Simulation summary

monoclinic ScInO3 (space group Cm, monoclinic) | MACE-MPA-0 (machine-learned potential) | atomic volume 13.0 A^3/atom
orthorhombic In3Al3AsSb5 (space group Pmm2, orthorhombic), (001) plane strained biaxially by -1% | r2SCAN | atomic volume 30.7 A^3/atom
tetragonal Ga2S2Te (space group I41md, tetragonal) | r2SCAN+D3(BJ) | atomic volume 25.4 A^3/atom
spinel zinc chromite, (001) plane strained biaxially by +2.4% | PBEsol (remark: not the ground state) | atomic volume 10.4 A^3/atom [measured: unstrained ZnCr2O4 (Fd-3m): volume = 10.32 Å³/atom (298 K, diffraction)]
monoclinic Ti3VO8 (space group Cm, monoclinic), (001) plane strained biaxially by -3% | r2SCAN | atomic volume 11.5 A^3/atom
L12 Zr3Al | PBE | atomic volume 21.0 A^3/atom [measured: volume = 21.18 Å³/atom (diffraction)]
monoclinic SiGe (space group Cm, monoclinic), -0.8% [010] uniaxial strain | GFN1-xTB (tight binding) | atomic volume 23.0 A^3/atom
full-Heusler VFe2Al | revPBE | atomic volume 11.9 A^3/atom
rhombohedral TiNb3Ru8Al4 (space group R-3m, rhombohedral), (0001) plane strained biaxially by -1.2% | MS2 | atomic volume 14.1 A^3/atom
Pd2PtCo3O6 (space group C2/m) | PBE | atomic volume 10.5 A^3/atom
monoclinic MgCdZnO3 (space group Cm, monoclinic), (001) plane strained biaxially by +0.5% | r2SCAN | atomic volume 13.3 A^3/atom
HfZrO4 (space group I41/amd) | PBE | atomic volume 11.1 A^3/atom
trigonal Si2CGe (space group P3m1, trigonal), (0001) plane strained biaxially by +1% | GFN1-xTB (tight binding) | atomic volume 16.8 A^3/atom
SnSi5 (space group Imm2) | optB86b-vdW | atomic volume 22.4 A^3/atom
trigonal Cd3SeTe2 (space group P3m1, trigonal), +1% [0001] uniaxial strain | bond-order (force field) | atomic volume 31.9 A^3/atom
stannite-type copper cadmium tin selenide, (001) plane strained biaxially by -0.8% | PBEsol | atomic volume 23.9 A^3/atom [measured: unstrained Cu2CdSnSe4 (I-42m): volume = 24.26 Å³/atom (diffraction)]
FeCo2Ni (space group P4/mmm), -1% biaxial strain in the (100) plane | EAM (force field) | atomic volume 11.1 A^3/atom
monoclinic HfSn3S7Se (space group Pm, monoclinic), +2% [100] uniaxial strain | SevenNet-0+D3(BJ) (machine-learned potential) | atomic volume 22.4 A^3/atom
NbTi2Si2Ge (space group P2/m), +3% biaxial strain in the (001) plane | PBEsol | atomic volume 15.7 A^3/atom
hexagonal tungsten mononitride (space group P63/mmc, hexagonal) | PBE | atomic volume 10.2 A^3/atom [measured: WN (P-6m2): volume = 10.23 Å³/atom (diffraction)]
monoclinic Fe3Co2Ni (space group P2/m, monoclinic) | PBE | atomic volume 11.5 A^3/atom
titanium dioxide-B, -2% [010] uniaxial strain | PET-OMat-S (machine-learned potential) | atomic volume 12.1 A^3/atom [measured: unstrained TiO2 (P42/mnm): volume = 10.39 Å³/atom (300 K, diffraction)]
hexagonal Ge3Sn3N8 (space group P-6, hexagonal) | r2SCAN | atomic volume 14.3 A^3/atom
Sc2Hf3C4P (space group R3m) | MACE-MPA-0 (machine-learned potential) | atomic volume 13.7 A^3/atom
Ti2CSn MAX phase | PET-MAD-S 1.6 (machine-learned potential) | atomic volume 15.0 A^3/atom
NaMn2InTe4 (space group I-42m) | SevenNet-l3i5 (machine-learned potential) | atomic volume 35.1 A^3/atom
CsGa7 (space group R-3m) | PET-OMAD-S (machine-learned potential) | atomic volume 22.4 A^3/atom [measured: volume = 22.97 Å³/atom (diffraction)]
MgCu4Sn (space group F-43m) | PET-OMat-S (machine-learned potential) | atomic volume 14.7 A^3/atom
Ga2AlSb3 (space group Imm2) | vdW-DF-C09 | atomic volume 29.5 A^3/atom
tungsten | PBEsol | atomic volume 15.7 A^3/atom [measured: volume = 15.85 Å³/atom (diffraction)]
monoclinic potassium tetrafluoroargentate(II) (space group C2/m, monoclinic) | r2SCAN+D3(BJ) | atomic volume 16.4 A^3/atom [measured: K2AgF4 (Cmce): volume = 17.95 Å³/atom (200 K, diffraction)]
L12 VPd3 | rSCAN (remark: not the ground state) | atomic volume 14.6 A^3/atom [measured: VPd3 (I4/mmm): volume = 14.34 Å³/atom (diffraction)]